First-principles data

ScHf$_{8}$TiN$_{12}$ in Cm, (2 0 5)-oriented surface | r2SCAN meta-GGA | surface energy γ: 2.0 J/m^2
Ta$_{2}$W$_{9}$N$_{18}$ in P$\bar{6}$2m | r2SCAN meta-GGA | computed energy band gap: 0.0 eV
zinc-blende BeSe in F-43m | evGW0 from r2SCAN | minimum direct band gap (evGW0): 6.54 eV; vs measured: smallest direct gap 5.5 eV (zincblende, direct gap at zone centre)
WZnGa$_{2}$ in I4/mmm | r2SCAN+rVV10 | total magnetic moment per atom: 0.0 μ_B/atom
AgReO4 in I41/a, (112) surface | r2SCAN+rVV10 | surface energy γ: 0.4 J/m^2
Nd$_{2}$Ti$_{3}$O$_{9}$ in Cm | HSE06 hybrid DFT (remark: 4f levels left out) | computed energy band gap: 3.9 eV
SbAs$_{3}$O$_{6}$ in P2$_{1}$2$_{1}$2$_{1}$ | DFT (PBEsol) | E$_{form}$: -1.2 eV atom⁻¹
Y$_{2}$Pd in Pnma | DFT (PBEsol) | modulus of rigidity: 21 GPa | Young's modulus: 57 GPa
BiPt2P7F24 in R3m, (21-31) surface | r2SCAN+rVV10 | surface energy γ: 0.1 J/m^2
Zr$_{4}$N$_{5}$ in Cmcm | r2SCAN meta-GGA | volume: 13 Å³/atom
platinum ditelluride in R$\bar{3}$m | r2SCAN+rVV10 | volume: 27 Å³/atom; vs measured: PtTe2 (P-3m1): volume 24.43 Å³/atom (diffraction)
Ni$_{3}$IrGe$_{4}$ in Pm, (1 0 $\bar{1}$)-oriented surface, spin polarisation off | r2SCAN+rVV10 | surface energy γ: 1.8 J/m^2
NaInAl$_{2}$Se$_{4}$ in I422 | r2SCAN meta-GGA | electronic contribution to the dielectric constant from r2SCAN: 7.07
NaAgAl$_{2}$F$_{8}$ in Amm2 | r2SCAN meta-GGA | bulk modulus B: 76 GPa
Fe$_{2}$VGa in Fm$\bar{3}$m | r2SCAN meta-GGA | bulk modulus B: 159 GPa
perovskite SmInO$_{3}$ | HSE06 hybrid DFT (remark: 4f levels left out) | computed smallest valence-to-conduction band separation at the same k-point: 4.25 eV | computed band gap with SOC: 4.25 eV; vs measured: optical gap 4.12 eV (powder, diffuse reflectance)
Ni4Pd2In2N in I4/mmm | r2SCAN meta-GGA | theoretical density: 9.82 g cm⁻³ | formation energy ΔE$_{cp}$ relative to the most competing phases: 54 meV atom⁻¹ | E$_{coh}$: 4.26 eV atom⁻¹ | DOS at E$_{F}$: 0.46 per eV per atom
N-phase sodium metaniobate | HSE06 hybrid DFT | computed smallest valence-to-conduction band separation at the same k-point: 4.30 eV; vs measured: NaNbO3 (Pbcm): smallest direct gap 4.45 eV (295 K, spectroscopic ellipsometry)
Ba$_{4}$NbBi$_{4}$ in P4$_{2}$/nmc | r2SCAN+rVV10 | modulus of rigidity: 14 GPa | Young's modulus: 37 GPa
CoHf2Te2 in C2/m, (001) surface | r2SCAN+rVV10 | work function Φ: 5.2 eV
Ba$_{9}$Ni$_{4}$Sn$_{5}$O$_{27}$ in R$\bar{3}$m | r2SCAN meta-GGA | volume: 14 Å³/atom
AgHgCdInSe$_{4}$ in I$\bar{4}$ | r2SCAN+rVV10 | E$_{form}$: -0.5 eV atom⁻¹
La3Ta3N8 in Pc, (010) surface | r2SCAN meta-GGA (remark: may be polar) | surface energy γ: 2.2 J/m^2
Mg$_{2}$Zr$_{3}$N$_{5}$ in I4/mmm | r2SCAN meta-GGA | bulk modulus B: 225 GPa
LiCu$_{3}$HfS$_{4}$ in P$\bar{4}$3m | r2SCAN meta-GGA | theoretical density: 4.83 g cm⁻³ | formation energy ΔE$_{cp}$ relative to the most competing phases: 50 meV atom⁻¹ | E$_{coh}$: 4.44 eV atom⁻¹
BiZn$_{3}$O$_{3}$F$_{5}$ in P2$_{1}$/m, (2 0 $\bar{1}$)-oriented surface | band alignment in G0W0 (on r2SCAN's bands) | G0W0 ionization potential: 9.49 eV | EA (G0W0, most stable surface): 7.01 eV
Cs$_{3}$Ca$_{2}$Cl$_{7}$ in I4/mmm | r2SCAN+rVV10 | bulk modulus B: 24 GPa
NaCaZrTaO$_{6}$ in P2$_{1}$, elements: metals | r2SCAN meta-GGA | formation energy E$_{f}$ of the most favorable swap defect between two different elements: 0.29 eV
Ac$_{2}$GaN$_{3}$ in Cmcm | r2SCAN+rVV10 | volume: 16 Å³/atom
Tl$_{4}$In$_{2}$Cr$_{3}$HfTi$_{2}$Se$_{16}$ in C2 | r2SCAN meta-GGA | theoretical density: 5.99 g cm⁻³ | formation energy ΔE$_{cp}$ relative to the most competing phases: 40 meV atom⁻¹ | E$_{coh}$: 3.74 eV atom⁻¹ | DOS at E$_{F}$: 0.27 per eV per atom
LiPb$_{3}$SiSe$_{4}$I$_{3}$ in P6$_{3}$, As substituting for Se | the study of a defect (r2SCAN, against HSE06's band edges, with one trapped carrier's self-interaction removed) | defect formation energy E$_{f}$ (E$_{F}$ at midgap, most favorable chemical potentials): 0.74 eV | acceptor-related emission peak energy: 1.71 eV
CdZn2F6 in P42/mnm | DD-RSH-CAM with spin-orbit coupling | computed DD-RSH-CAM E$_{g}$(min. direct) − E$_{g}$(fundamental): 0.14 eV